Simulation summary

With r²SCAN, we obtain for tetragonal Ag3InAl2Se6 in I-4 (under 6 GPa pressure) a conduction-band effective mass of 0.16 m_0.

With PET-OMat-S+D3(BJ) (machine-learned potential), we obtain for fcc argon in Fm-3m an incompressibility of 3 GPa. Experiment gives it a bulk modulus of 2.7 GPa (fcc, low temperature).

Calculations on cubic ReW3O12 in Im-3m with PBEsol yield a mass density of 7.045 g cm⁻³, an average nearest-neighbour interatomic distance of 1.890 Å, an a of 7.596 Å and an average nearest-neighbor distance at the 6-coordinate W site of 1.906 Å.

Calculations on Ba5Bi2O2 in P4/mmm with PBEsol yield an isotropic shear modulus μ (Hill approximation) of 15.62 GPa, a Young's modulus (Voigt–Reuss–Hill average) of 41.44 GPa, a c11 of 55.72 GPa, a c12 of 45.39 GPa, a c13 of 22.09 GPa and a c33 of 68.08 GPa.

With HSE06, we obtain for orthorhombic In2GaAlN4 in Amm2 (uniaxial [100] strain of +0.5%) a calculated smallest valence-to-conduction band gap at the same k-point of 1.887 eV, a median photon energy of the optical transitions of 8.054 eV, a strain energy per atom of 0.241 meV atom⁻¹ and a uniaxial tensile stress (negative in compression) of 1.151 GPa.

With r²SCAN, we obtain for NbNi5Pd3 in Imm2 a V/N of 12.8 Å³/atom.

Calculations on AuPt2CoGe2 in P-6m2 with MACE-MPA-0 (machine-learned potential) yield a c11 of 177.2 GPa, a c12 of 214.7 GPa, a c13 of 126.4 GPa, a c33 of 186.6 GPa and a c44 of 6.87 GPa.

With HLE16, we obtain for tetragonal K2HgSiSe4 in I-42m (remark: doubtful) a conduction-band effective mass of 1.15 m_0.

With r²SCAN, we obtain for orthorhombic PbZn3SSe3 in Pmm2 (uniaxial [010] strain of +1%) a calculated band gap of 1.00 eV.

Calculations on trigonal HgZnSi2O6 in P3m1 with LDA (remark: doubtful: it includes the strain energy of another functional's geometry) yield a ΔHf of -1.72 eV/atom.

Calculations on tetragonal Tl2CdPbS4 in I-42m with TM yield a calculated smallest valence-to-conduction band gap at the same k-point of 0.643 eV.

With WC, we obtain for KAlSe2 in I-42d (at 6 GPa) a V/N of 23.6 Å³/atom.

With PBEsol, we obtain for Pb2FeTaO6 in Pmm2 (-1% uniaxial strain along [001]) (remark: not the ground state) a density of states N(E) averaged over approximately EF ± 0.2 eV of 0.302 states/eV per atom, a spin polarisation near the Fermi level of -47.26 %, a maximum spin magnetic moment on a single atom of 3.252 μB, a strain energy per atom of 0.992 meV atom⁻¹ and a uniaxial tensile stress (negative in compression) of -2.353 GPa. In the lab, unstrained Pb2FeTaO6 (alloy, R3m) shows an ordered moment of 3.08 μB (for Fe, 10 K, neutron powder diffraction).

Calculations on tetragonal Pt6AlIn in P4/mmm (P4/mmm configuration, 67% heteroatomic pairs) with PET-MAD-S 1.6 (machine-learned potential) yield a total energy with respect to the Fm-3m-ordered phase of -11.34 meV atom⁻¹.

Calculations on orthorhombic Sr2CuCrO3S in Pmmn (parallel spins) with PBEsol yield a maximum spin magnetic moment on a single atom of 2.666 μB.

Calculations on tetragonal Zr4FeCu3 in P4/mmm with SevenNet-0 (machine-learned potential) (remark: doubtful: it relaxed to a cell whose proportions differ from the given one's by over 8%) yield a lowest zone-centre optic mode frequency (negative when imaginary) of 53.29 cm⁻¹.